RPBE predicts that LuF3 (#164) has a volume of 14.8 Å^3/atom.
PET-MAD-S 1.6 (machine-learned potential) predicts that V2MgO6 (#12) (ε_[100] = -0.8%, uniaxial) has a volume of 13.2 Å^3/atom. In experiments on unstrained V2MgO6 (C2/m), the volume is 11.28 Å³/atom (diffraction).
PET-OMAD-S (machine-learned potential) predicts that AlIn5N6 (#146) (-2.4% biaxial strain parallel to (0001)) has a volume of 14.1 Å^3/atom.
SevenNet-l3i5 (machine-learned potential) gives Ga2InScSe6 (#164) a volume of 26.2 Å^3/atom.
PBE gives Ti5HfN6 (#2) (+1.2% biaxial strain parallel to (100)) (remark: doubtful: it relaxed to a cell whose proportions differ from the given one's by over 8%) a volume of 10.2 Å^3/atom.
PBE+D3(BJ) predicts that tetradymite-type Sb2SeTe2 has a volume of 29.7 Å^3/atom. Measurements on it find a volume of 30.32 Å³/atom (302 K, diffraction).
PBEsol predicts that PtCs2Si2 (#164) has a volume of 43.0 Å^3/atom.
r²SCAN gives B2 FeRh (Pm-3m) (-4.5% biaxial strain in the (001) plane) a volume of 13.1 Å^3/atom. Experimentally, unstrained FeRh (Pm-3m) has a volume of 13.41 Å³/atom (diffraction).
PBEsol gives Ni (#225) a volume of 10.4 Å^3/atom. In experiments on Ni (Fm-3m), the volume is 10.94 Å³/atom (293 K, diffraction).
PBEsol gives GaMo2C MAX phase (+0.75% biaxial strain parallel to (0001)) a volume of 13.1 Å^3/atom.
r²SCAN predicts that HfTi3Se8 (P-4m2) (at 1 GPa) has a volume of 21.8 Å^3/atom.
PBE+D3(BJ) gives Sb4As3I3 (C2/m) (-1% biaxial strain in the (001) plane) a volume of 29.4 Å^3/atom.
SevenNet-l3i5 (machine-learned potential) gives GeBi2S2Te2 (Imm2) a volume of 33.7 Å^3/atom.
PET-MAD-S 1.6 (machine-learned potential) gives Al2GaAsSb2 (#156) a volume of 27.1 Å^3/atom.
PBEsol gives D022 GaMn3 a volume of 12.1 Å^3/atom.
MACE-MPA-0 (machine-learned potential) gives NbBiSr2O6 (#25) a volume of 17.5 Å^3/atom.
rigid-ion Morse (force field) gives Ge2Si3O10 (#5) (+0.5% biaxial strain parallel to (001)) a volume of 23.9 Å^3/atom.
vdW-DF-cx gives NiSi (#123) a volume of 11.3 Å^3/atom. As measured, NiSi (Pnma) has a volume of 12.10 Å³/atom (diffraction).
PET-OMat-S (machine-learned potential) gives GaNi2As (#26) a volume of 13.8 Å^3/atom.
r²SCAN predicts that AgIn2Au3 (#12) has a volume of 19.7 Å^3/atom.
PET-OMat-S (machine-learned potential) predicts that gamma-Si3N4 (#227) (-0.8% biaxial strain parallel to (001)) has a volume of 8.3 Å^3/atom. Experiment gives unstrained Si3N4 (P63/m) a volume of 10.39 Å³/atom (150 K, diffraction).
LDA gives Al2Ga2As3Sb (#6) a volume of 23.6 Å^3/atom.
PET-OMAD-S+D3(BJ) (machine-learned potential) gives PdNaCsI2Br4 (#119) (under 1.5 GPa pressure) a volume of 28.7 Å^3/atom.
PET-MAD-S 1.6 (machine-learned potential) predicts that SnGaInO5 (#10) (-3% biaxial strain parallel to (001)) has a volume of 12.5 Å^3/atom.